Calculated properties

Q: What does HSE06 give for CeS2Cl5 (P1)?
A: The computed electronic band gap is 3.18 eV.

Q: What does r²SCAN give for orthorhombic CaYAu3 (Cmcm)?
A: The lightness in the CIE L*a*b* color space is 78, the CIELAB a* is -1, the b* (CIELAB color) is 10 and the chroma (C*_ab) is 10.

Q: What does r²SCAN give for orthorhombic Sc3Zn2Ga3 (Cmcm)?
A: The net magnetization is 0.064 T and the spin polarization of the density of states at the Fermi level is 25 %.

As measured, TmHg (Pm-3m) has a volume of 23.96 Å³/atom (diffraction).
Task: estimate the r²SCAN result for cubic TmHg (Pm-3m).
Answer: average volume per atom 24.1 Å3/atom